crystal  space group  case  functional  remark  result  observed
RbPb2Br5  I4/mcm, No. 140  -  r²SCAN+rVV10  -  static dielectric constant 29.1  -
ThTeSeI2  C2/m  -  r²SCAN, averaged at 300 K  -  mean hole mass 3.28 mₑ  -
AlTi2N3  I4/mmm  -  r2SCAN meta-GGA  -  formation energy -1.70 eV/atom  -
LaPd2Ga3  P6/mmm, No. 191  -  r²SCAN+rVV10  -  magnetic moment 0.00 μB/atom  -
Ba3Ho4O9  R32, No. 155  -  HSE06 hybrid DFT  4f levels left out  computed least direct gap 4.74 eV  -
scandium(III) telluride  Fddd, No. 70  -  r²SCAN+rVV10  -  volume 29.7 Å³/atom  volume 29.41 Å³/atom (298 K, diffraction)
hexagonal lanthanum phosphate  -  -  r2SCAN meta-GGA  -  formation energy -3.26 eV/atom  LaPO4 (monoclinic, P21/c): formation enthalpy -1912.5 kJ/mol (298 K)
Ta3VBC3  Cmcm, No. 63  -  DFT (PBEsol)  -  volume 10.5 Å³/atom  -
K3Be2F7  P21/c, No. 14  -  r²SCAN+rVV10  without LO-TO splitting  highest zone-center phonon 956 cm-1  -
Na2TiH4Si2O9  C2, No. 5  -  a learned potential, harmonic, on a structure that the potential relaxed and DFT didn't  -  lowest optical phonon at Γ (negative if imaginary) by a learned potential 55 cm⁻¹; highest phonon at Γ without the LO shift by a learned potential 3790 cm⁻¹; lowest phonon among the waves that double the cell (negative if imaginary) by a learned potential -60 cm⁻¹; most imaginary phonon (negative, or 0 if there is none) by a learned potential -60 cm⁻¹; top of the phonon spectrum by a learned potential 3791 cm⁻¹  -
CrS  Fm-3m  -  r2SCAN meta-GGA  -  volume 16.1 Å³/atom  CrS (P63/mmc): volume 14.81 Å³/atom (diffraction)
Ho2Ag3Cd2Al  R-3m, No. 166  -  r2SCAN meta-GGA  -  volume 20.3 Å³/atom  -
hexagonal K2SiF6  P63mc  -  r²SCAN, of the electrons alone, at long wavelengths  -  refractive index 1.384; birefringence 0.007  K2SiF6 (Fm-3m): refractive index 1.339 (single crystal, at 589 nm, 298 K)
CdZn(SCN)4  I-4  -  r2SCAN meta-GGA  -  static dielectric constant 4.9  -
Ba3GeN3H  R3m, No. 160  -  HSE06 hybrid DFT  -  volume 21.2 Å³/atom  -
TiTeS  P3m1, No. 156  -  r²SCAN+D4  -  formation energy -1.19 eV/atom  -
Ba(N3)Br  P21/m, No. 11  -  r2SCAN meta-GGA  -  density 4.14 g/cm³; energy above competing phases 27 meV/atom; cohesive energy 4.49 eV/atom  -
Y4PtAg3  Im-3m, No. 229  wavelength: 633, thickness: 10  PBEsol, from the optical spectrum  -  plasma energy of the free electrons 4.92 eV  -
rhombohedral PZO  R3m, No. 160  -  r2SCAN meta-GGA  -  largest coupling of a longitudinal thickness vibration 16.8 %; largest longitudinal piezoelectric strain coefficient 33.5 pC/N; largest longitudinal piezoelectric stress coefficient 3.68 C/m²; largest transverse coefficient e31,f of a clamped film 3.43 C/m²; largest longitudinal piezoelectric voltage coefficient 68.0 mV m/N; largest harvesting figure e31,f²/ε 26.8 GPa  -
Mg2PCl  Pmc21, No. 26  -  r2SCAN meta-GGA  -  volume 24.5 Å³/atom  -
A15 Ta3Sn  -  -  r2SCAN meta-GGA  -  spin polarisation of the current, negative for the minority spin 0.0 %; lowest plasma frequency of any direction 3.92 eV; highest plasma frequency of any direction 3.92 eV; resistivity times mean free path 10.9 10⁻¹⁶ Ω m²; resistivity times mean free path, along the best axis 10.9 10⁻¹⁶ Ω m²; resistivity times mean free path, along the worst axis 10.9 10⁻¹⁶ Ω m²  -
TiIrP  F-43m, No. 216  -  vdW-DF3-opt2  -  volume 16.0 Å³/atom  -
SrSiO3  Pm-3m  -  r2SCAN meta-GGA  -  hole mass in the heaviest direction 1.58 mₑ; holes' distance to the next band at their edge 0.00 eV; electrons' least distance to the next band, among the states near their edge 2.62 eV; holes' least distance to the next band, among the states near their edge 0.00 eV  -
Na24BeTe7F12  Amm2  -  r2SCAN meta-GGA  -  share of the positive part of the expansion at 300 K that modes with a negative Grüneisen parameter cancel, by r2SCAN 0.0 %; product of Young's modulus and the square of r2SCAN's mean linear expansion at 300 K 62.5 J/(m³ K²)  -
KTaWO6  Ima2, No. 46  -  r²SCAN+rVV10  -  formation energy -2.70 eV/atom  -
La2Ni2Sn  Cmmm  -  r2SCAN meta-GGA  -  magnetic moment 0.00 μB/atom  -
ThCuBeSi2  I-4m2, No. 119  -  r²SCAN+rVV10  -  density 7.50 g/cm³; energy above competing phases 54 meV/atom; cohesive energy 5.26 eV/atom; states at Fermi level 0.40 per eV per atom  -
Ca2ZnN2  I4/mmm  -  r²SCAN, of the electrons alone, at long wavelengths  -  refractive index 2.394; birefringence 0.401  -
K2(BF4)F  C2/m, No. 12  non-spin-polarized  r²SCAN+rVV10  -  density 2.44 g/cm³; cohesive energy 4.71 eV/atom  -
K2Ga2As2O7  P-3m1, No. 164  -  r²SCAN+rVV10  -  magnetic moment 0.00 μB/atom  -
Si12O23  C2, No. 5  -  an optimally tuned hybrid  -  computed band gap 8.35 eV  -
Lu2Fe2Ge2C  C2/m, No. 12  -  r²SCAN, from the Fermi surface  -  mean plasma frequency 2.24 eV  -